First-principles data

Ga$_2$SrS$_4$ in Fddd, structure relaxed at the r²SCAN level by r2SCAN with independent particles and HSE06's gap, at long wavelengths -> refractive index 2.20, refractive index anisotropy (Δn) 0.130
pyrite-type OsSe$_2$ by rev-vdW-DF2 -> computed energy band gap 0.0 eV
FeB-type NiY by r2SCAN -> cohesive energy 4.76 eV per atom
MoI$_2$ in Cmce by r2SCAN -> V/N 38 Å³/atom; vs experiment: volume 34.64 Å³/atom (diffraction)
eulytite-type Bi$_4$Ge$_3$O$_{12}$ by r2SCAN0 -> formation energy from the elements -1.6 eV per atom
body-centered cubic V by r2SCAN+D4 -> V/N 13 Å³/atom; vs experiment: volume 13.86 Å³/atom (diffraction)
Al$_{11}$NaO$_{17}$ in P6$_3$/mmc by revPBE+D3 -> K$_0$ 153 GPa; vs experiment: bulk modulus 150 GPa (β-Al2O3)
CePO4 in P21/c by optB88-vdW -> formation energy from the elements -3.1 eV per atom; vs experiment: formation enthalpy -1964 kJ/mol (powder, 298 K, oxide melt solution calorimetry)
Bi$_2$Cs$_3$I$_6$Cl$_3$ in P$\bar{3}$m1, structure from r2SCAN with the rVV10 vdW correction by r2SCAN+rVV10 with independent particles and HSE06's gap, where absorption reaches 1 per μm -> computed optical gap 2.81 eV; vs experiment: band gap 2.07 eV
VNa$_3$B$_6$O$_{13}$ in P2$_1$2$_1$2$_1$ by revTPSS -> V/N 11 Å³/atom; vs experiment: volume 10.77 Å³/atom (273 K, diffraction)
InI in Cmcm by revPBE+D3 -> formation energy from the elements -0.5 eV per atom; vs experiment: formation enthalpy -116 kJ/mol, or -0.601 eV/atom (298 K)
CdCl$_2$ in R$\bar{3}$m by BLYP (remark: it relaxed far from the starting structure) -> V/N 49 Å³/atom; vs experiment: volume 24.94 Å³/atom (diffraction)
Ba2YCu4O8 in Cmmm by PBE -> computed energy band gap 0.0 eV
Mn15Si26 in I-42d by PBE+D3 -> cell length a 5.433 angstrom, lattice constant c 64.316 angstrom; vs experiment: a = 5.531 Å (298 K)
Heusler Co2MnSi in Fm-3m by PET-OMATPES (a learned potential that was trained on r2SCAN), at its own relaxed structure and not DFT's -> formation energy from the elements -0.5 eV per atom; vs experiment: formation enthalpy -169.6 kJ/mol, or -0.4394 eV/atom (powder, 298 K, high-temperature direct synthesis calorimetry)
jeppeite (Ti$_6$K$_2$O$_{13}$) in C2/m, structure relaxed at the r²SCAN level by HSE06 with spin-orbit coupling -> computed energy band gap 4.5 eV; vs experiment: band gap 3.5 eV (powder)
C15 Ir$_2$Gd by vdW-DF-cx -> cell length a 7.528 angstrom; vs experiment: a = 7.55 Å (C15 Cu2Mg type)
helvite (Mn$_4$Be$_3$Si$_3$O$_{12}$S) by r2SCAN+D3 (remark: D3 may have made this false) -> cell length a 8.230 angstrom; vs experiment: a = 8.291 Å (helvite)
alpha-P$_4$S$_3$ by r2SCAN0 -> computed minimum vertical gap between the valence and conduction bands 4.52 eV
NaBH$_4$ in P4$_2$/nmc by r2SCAN+D3 -> polycrystalline shear modulus G 13.8 GPa, Young's modulus (isotropic average) 34.9 GPa, isotropic transverse contraction ratio 0.261
Zn$_3$P$_2$S$_8$ in P$\bar{4}$n2 by r2SCAN+D3 -> V/N 21 Å³/atom; vs experiment: volume 21.31 Å³/atom (diffraction)
Be$_{12}$Ti in I4/mmm by r2SCAN -> elastic stiffness coefficient c$_{66}$ 122 GPa
sulvanite VCu$_3$S$_4$ by LDA -> formation energy from the elements -0.6 eV per atom
hexagonal CrH by r2SCAN+rVV10 (remark: in its own antiferromagnetic order) -> total magnetic moment per atom 0.0 μB/atom
Ti$_4$CdCu$_3$O$_{12}$ in Im$\bar{3}$ by PBE0 -> cell length a 7.370 angstrom; vs experiment: a = 7.39 Å (diffraction)
defect chalcopyrite HgGa2S4 in I-4 by r2SCANh -> formation energy from the elements -0.7 eV per atom
NaCl-type GdAs by rev-vdW-DF2 -> local spin moment on Gd 6.93 μB
Cr$_{23}$C$_6$ in Fm$\bar{3}$m by r2SCAN0 -> V/N 12 Å³/atom; vs experiment: volume 10.41 Å³/atom (diffraction)
chalcopyrite GaAgTe$_2$ by MS2 (remark: without LO-TO splitting) -> maximum zone-center phonon frequency (no LO-TO splitting) 203 cm^-1
corundum-type Ta$_2$Mg$_4$O$_9$ by PBE -> high-frequency dielectric constant 3.82
Sn$_2$Hg$_3$K$_2$S$_8$ in Aea2 by r2SCANh -> V/N 28 Å³/atom; vs experiment: volume 27.20 Å³/atom (293 K, diffraction)
SnGaKSe$_4$ in I222 by r2SCAN -> V/N 32 Å³/atom